[PBEsol+D3] In₂SeS(100) slab (Pmn2₁), t_film = 4.0 Å (remark: doubtful: it includes the strain energy of another functional's geometry): surface energy = 0.40 J/m2
[GGA-PBE] YNbO₄(100) slab (P2₁), t_film = 10.2 Å: electron affinity = 4.12 eV
[GGA-PBE] Mg₄ZnO₅(110) slab (I4/m), t_film = 9.4 Å: ionization energy = 4.75 eV
[HSE06+D3(BJ)-ATM] MgZn₅O₆ (Cm), Cu_{Zn} defect (site 5 of 5), 1/15 substitution: calculated widest gap near the Fermi level = 2.753 eV, calculated gap between filled and empty levels = 2.753 eV, net spin moment of the cell = 1 μB, largest spin moment on one atom = 0.764 μB
[GGA-PBEsol] C40 VSi₂: volume = 12.4 Å³/atom; vs experiment: volume 12.82 Å³/atom (diffraction)
[HSEsol] ScAlN₂(110) slab (P4/mmm), t_film = 6.4 Å: ionization energy = 4.29 eV
[GGA-PBE] Mo₂Au (P-3m1): resistivity times mean free path, ρλ (along c) = 5.931 10⁻¹⁶ Ω m²
[GGA-PBEsol] TaMoCN (P-6m2): volume = 10.5 Å³/atom
[r²SCAN] Cr3AlO4Cl4 (Amm2), sheet, 2 layers: net magnetic moment = 0.75 μB/atom
[DFT-LDA] GeSi3 (Pm), In substituting for Ge (site 1 of 3), 1 in 6 (remark: doubtful): net spin moment of the cell = 0.002 μB, largest spin moment on one atom = 0.000 μB
[DFT-LDA] CoSn₂, (101) surface slab, ~8 Å thick, outermost Sn replaced by Si: density of states within about 0.2 eV of the Fermi level = 0.717 states/eV per atom
[GGA-PBE] zinc-blende GaAs(110) slab (F-43m), t_film = 4.1 Å: ionization energy = 5.25 eV; vs experiment: ionisation energy 5.47 eV ((110) face)
[SCAN] Ru₂Al₃ (I4/mmm), Hg_{Al} defect (next to 6 Al and 8 Ru), 1/15 substitution (remark: doubtful: it includes the strain energy of another functional's geometry): substitution energy = 3.42 eV
[PET-OMat-S (machine-learned potential)] zinc-blende GaP (F-43m), Si_{Ga} defect, 1/16 substitution: substitution energy = 0.68 eV
[r²SCAN+D3(BJ)] AlGa₂As₃(11-20) slab (P3m1), t_film = 10.0 Å: ionization energy = 5.32 eV
[r²SCAN] beta-PtI₂(010) slab (P2₁/c), t_film = 12.8 Å (remark: doubtful: it includes the strain energy of another functional's geometry): surface energy = 0.46 J/m2
[GGA-PBEsol] In4Ga4As6SbP (Pm): formation energy = -0.19 eV/atom
[r²SCAN] CaLaSn (P6₃/mmc), Vac_{Ca}× defect, vs. pure elements, 36 atoms/cell: formation energy = 0.72 eV
[vdW-DF-C09] Ga₃Al₂As₅(11-20) slab (R3m), t_film = 8.1 Å (remark: doubtful: it includes the strain energy of another functional's geometry): surface energy = 0.86 J/m2
[GGA-PBE] GeSi₂N₄ (Cc), N_{Ge}× defect, vs. pure elements, 28 atoms/cell: formation energy = 6.86 eV
[r²SCAN] Ga₆Se₅S, nanosheet (remark: doubtful): ionization energy = 6.12 eV
[GGA-PBE] Ti₂FeCoO₆ (R3): net magnetic moment = 0.70 μB/atom
[DFT-LDA] Zr₅C₃Si₂ (C2/m), Al_{Si} defect, 1/6 substitution: density of states within about 0.4 eV of the Fermi level = 0.291 states/eV per atom
[MS2] Ge₃H, nanosheet, H → Br in the outermost H layer: electron affinity = 5.04 eV